First-principles data

Crystal; Symmetry; Method; Result; lab value
Ti3Se2S4; P3m1, trigonal; r2SCAN+D4; bulk modulus 37 GPa; -
wurtzite CdTe; P63mc; r2SCAN+rVV10; calculated energy band gap 1.23 eV; CdTe (wurtzite, P63mc): band gap = 1.53 eV (nanostructure, micro-photoluminescence)
(001)-oriented BiGaO3 surface; Pcca, orthorhombic; r²SCAN; surface formation energy 0.66 J/m^2; -
HgTeI; C2/m, monoclinic; HSE06, on the structure from r2SCAN+rVV10, of the electrons alone, at long wavelengths; "refractive index from the HSE06 hybrid functional 2.792; HSE06 birefringence 0.595"; -